Compound; Space group; lab value; Method; Average volume per atom [Å³/atom]
Bi₂HgTe₃; P-3m1; -; r2SCAN+rVV10; 33.8
HfNi₄Au; F-43m; -; r2SCAN; 12.8
Y₄Mg₃Pt₂; P2/m; -; r2SCAN; 25.3
Nb₃Si; Pnma; Nb3Si (Pm-3m): volume 18.79 Å³/atom (diffraction); r2SCAN; 17.0
TiMo; Fd-3m; -; PBE; 16.0
TlAg₄CuSe₃; P2; -; r2SCAN; 21.4
RbPd₄As₂; R-3m; -; r2SCAN; 20.9
Tl₃Ni₂MnCl₉; R3m; -; r2SCAN+U+rVV10; 23.8
NiB2; P6/mmm; -; r2SCAN; 7.9
B1 CaTe; -; volume 31.93 Å³/atom (diffraction); r2SCAN; 32.5
MgMn₄BeAs₄; P-4m2; -; r2SCAN; 19.8
AgHfF₆; C2/m; -; r2SCAN; 17.9
HgVCl3; Cmcm; -; r2SCAN+U+rVV10; 26.0
LiCrS₂; P-3m1; volume 15.57 Å³/atom (diffraction); PBEsol; 14.9
K₂HfP₂; Ibam; -; PBE; 32.1
Co2As3P3; R-3; -; r2SCAN; 15.7
Mn2Ge3O8; R-3m; -; r2SCAN+U+rVV10; 10.7
CsRbO; Pnma; -; r2SCAN+rVV10; 27.8
Rb₂KTaSe₄; C2/c; -; r2SCAN; 38.6
NpRh₂As₂; I4/mmm; -; PBE; 17.8
K₃Sc₅O₉; P-3m1; -; PBE; 14.6
SrLaTe₂; Pnma; -; PBE; 36.0
Li2AuTl; Fm-3m; Li2AuTl (F-43m): volume 17.56 Å³/atom (diffraction); PBE; 17.7
LaFeSi; P4/nmm; -; PBE; 20.1
ordered MgSnSb₀.₅P₁.₅; C2; -; r2SCANh; 26.9
BaCS₃; Pnma; -; PBE; 26.0
MnPdF6; P-31c; -; r2SCAN+U; 12.4
LaMgAg₂; Fm-3m; -; r2SCAN; 23.6
KScTi₂O₆; Pmc2₁; -; r2SCAN; 11.1
3R-TaS₂; R3m; TaS2 (Fmm2): volume 35.06 Å³/atom (diffraction); rev-vdW-DF2; 19.3
LiYFeH₆; F-43m; -; r2SCAN; 8.1
BaOs₂B₂; I4/mmm; -; PBE; 18.6